Benchmark for C18H20N4 (P-1)

Volume. Experiment gives 9.42 Å³/atom (223 K, diffraction). Calculations give 8.77 Å³/atom with r2SCAN+rVV10.